beta′-MoO3
functional: HSE12
calculated band gap: 3.14 eV
expt.: MoO3 (Pnma): band gap = 2.8 eV (powder, diffuse reflectance)

perovskite TaKO3, relaxed from P4mm
functional: optB88-vdW
bulk modulus: 195 GPa
expt.: bulk modulus = 230 GPa